Computed values

At the LAK level, Cl substituting for N (site 1 of 4) in Hf6ZrN7 in C2/m (14.3% Cl) shows an electronic density of states near the Fermi level (within about 0.4 eV) of 0.258 states/eV per atom.
At the DFT (PBE) level, a neutral sulfur antisite on the cobalt site in costibite cobalt antimony sulfide (supercell of 24 atoms) shows an electronic density of states near the Fermi level (within about 0.4 eV) of 0.295 states/eV per atom.
At the r2SCAN meta-GGA level, ThSbSe in P4/nmm, No. 129 shows an electronic density of states near the Fermi level (within about 0.4 eV) of 0.488 states/eV per atom.
According to r2SCAN meta-GGA, LiC6 in P6/mmm, No. 191 has an electronic density of states near the Fermi level (within about 0.4 eV) of 0.150 states/eV per atom.
At the PBE+rVV10L level, a neutral Zr vacancy in ZrVAl6 in P4/mmm (32-atom cell) shows an electronic density of states near the Fermi level (within about 0.4 eV) of 0.553 states/eV per atom, a spin polarisation of the electronic states near the Fermi level of 29.13 %, a M_tot per cell of 5.535 μ_B and a maximum spin magnetic moment on a single atom of 1.396 μ_B.
According to DFT (PBE), α-tin in Fd-3m, No. 227 has an electronic density of states near the Fermi level (within about 0.4 eV) of 0.099 states/eV per atom.
According to DFT (PBEsol), carbon incorporated on the nitrogen sublattice in rock-salt zirconium nitride (1 of 16 replaced) has an electronic density of states near the Fermi level (within about 0.4 eV) of 0.311 states/eV per atom.
At the DFT (PBEsol) level, phosphorus incorporated on the arsenic sublattice in ThCr2Si2-type Ba122 (1 of 10 replaced) shows an electronic density of states near the Fermi level (within about 0.4 eV) of 0.721 states/eV per atom.
At the DFT (PBEsol) level, NiCoSi4 in P4/nmm, No. 129 (remark: doubtful) shows an electronic density of states near the Fermi level (within about 0.4 eV) of 0.198 states/eV per atom.
According to PW91, KNa in Pm-3m has an electronic density of states near the Fermi level (within about 0.4 eV) of 0.605 states/eV per atom.
At the r2SCAN meta-GGA level, a neutral vacant titanium site in TiNaO2 in R3m, No. 160 (supercell of 28 atoms) (remark: doubtful: the average over energy may be far from the value at the Fermi level itself, and can even change the other way) shows an electronic density of states near the Fermi level (within about 0.4 eV) of 0.337 states/eV per atom.
According to DFT (PBE), NiCo5P3 in Amm2, No. 38 has an electronic density of states near the Fermi level (within about 0.4 eV) of 0.888 states/eV per atom, a spin polarisation of the electronic states near the Fermi level of -51.25 %, a maximum spin magnetic moment on a single atom of 0.741 μ_B and a mixing enthalpy with respect to P-62m Ni2P and P-62m Co2P of -1.418 meV per atom.
At the r2SCAN meta-GGA level, trirutile iron tellurate (remark: not the ground state) shows an electronic density of states near the Fermi level (within about 0.4 eV) of 0.287 states/eV per atom, a spin polarisation of the electronic states near the Fermi level of 22.99 % and a maximum spin magnetic moment on a single atom of 3.615 μ_B. In the lab, it shows an ordered moment of 4.19 μB (powder, for Fe, 4.2 K, neutron diffraction).
At the DFT (PBEsol) level, sulfur incorporated on the chlorine sublattice in a sheet of ZrCl (zirconium monochloride) (25% S-doped) (remark: doubtful) shows an electronic density of states near the Fermi level (within about 0.4 eV) of 0.385 states/eV per atom.
At the DFT (PBE) level, C14 Laves phase Re2Zr shows an electronic density of states near the Fermi level (within about 0.4 eV) of 0.943 states/eV per atom.
According to GFN1-xTB (tight binding), a neutral vacant platinum site (site 3 of 4) in PtSSe in P3m1, No. 156 (supercell of 36 atoms) has an electronic density of states near the Fermi level (within about 0.4 eV) of 0.380 states/eV per atom.
At the SCAN level, GaZr2 in I4/mcm, No. 140 shows an electronic density of states near the Fermi level (within about 0.4 eV) of 0.949 states/eV per atom.
At the DFT (PBEsol) level, platinum incorporated on the nickel sublattice (site 1 of 2) in FeNi3 in I4/mmm, No. 139 (1 of 24 replaced) shows an electronic density of states near the Fermi level (within about 0.4 eV) of 0.976 states/eV per atom, a spin polarisation of the electronic states near the Fermi level of -51.77 %, a M_tot per cell of 36.09 μ_B and a maximum spin magnetic moment on a single atom of 2.765 μ_B.
At the r2SCAN meta-GGA level, oxygen incorporated on the nitrogen sublattice (site 3 of 3) in Nb5HfN6 in P-6m2, No. 187 (16.7% O-doped) shows an electronic density of states near the Fermi level (within about 0.4 eV) of 0.239 states/eV per atom.
According to PBE+D3(BJ), scandium incorporated on the titanium sublattice in 1T-titanium diselenide in P-3m1, No. 164 (1-in-9 doping, with -3.6% equibiaxial strain parallel to (0001)) has an electronic density of states near the Fermi level (within about 0.4 eV) of 0.336 states/eV per atom.
At the r2SCAN meta-GGA level, arsenic incorporated on the silicon sublattice (next to 5 Si and 5 Ti) in Ti3HfSi8 in C222, No. 21 (1 of 24 replaced) shows an electronic density of states near the Fermi level (within about 0.4 eV) of 0.322 states/eV per atom.
At the DFT-LDA level, nickel incorporated on the cobalt sublattice in HfCo2Si2 in I4/mmm, No. 139 (1 of 10 replaced) shows an electronic density of states near the Fermi level (within about 0.4 eV) of 0.575 states/eV per atom.
At the DFT (PBEsol) level, Al4CuCo2Ir in R-3m, No. 166 (remark: doubtful) shows an electronic density of states near the Fermi level (within about 0.4 eV) of 0.465 states/eV per atom.
At the AM05 level, NiCo3Si8 in I4/mmm, No. 139 shows an electronic density of states near the Fermi level (within about 0.4 eV) of 0.272 states/eV per atom.
At the r2SCAN meta-GGA level, Si4GeC2Sn in Pm, No. 6 shows an electronic density of states near the Fermi level (within about 0.4 eV) of 0.146 states/eV per atom.
According to DFT (PBE), a neutral vacant nitrogen site (site 2 of 2) in δ-molybdenum mononitride in P63mc, No. 186 (supercell of 32 atoms) has an electronic density of states near the Fermi level (within about 0.4 eV) of 0.447 states/eV per atom.
At the GFN1-xTB (tight binding) level, Pb substituting for Ti (6-fold site) in TiO in P-62m (5.56% Pb) shows an electronic density of states near the Fermi level (within about 0.4 eV) of 1.303 states/eV per atom.
At the r2SCAN meta-GGA level, selenium incorporated on the arsenic sublattice (next to 4 Al) in Al5GaN3As3 in P3m1, No. 156 (1 of 12 replaced) shows an electronic density of states near the Fermi level (within about 0.4 eV) of 0.069 states/eV per atom.
According to rSCAN, tantalum incorporated on the hafnium sublattice in ZrHfYLi in P3m1, No. 156 (25% Ta-doped) has an electronic density of states near the Fermi level (within about 0.4 eV) of 1.014 states/eV per atom.
According to LAK, fluorine incorporated on the oxygen sublattice in CoPdOS in R3m, No. 160 (1 of 7 replaced) has an electronic density of states near the Fermi level (within about 0.4 eV) of 0.242 states/eV per atom.
According to r²SCAN+SOC, indium incorporated on the silicon sublattice (next to 1 Ge, 4 Si and 5 W) in W3GeSi5 in Fmm2, No. 42 (6.67% In-doped) (remark: doubtful) has an electronic density of states near the Fermi level (within about 0.4 eV) of 0.168 states/eV per atom.
At the TPSS level, a neutral tantalum antisite on the niobium site in NbTaCN in R3m, No. 160 (supercell of 28 atoms) shows an electronic density of states near the Fermi level (within about 0.4 eV) of 0.296 states/eV per atom.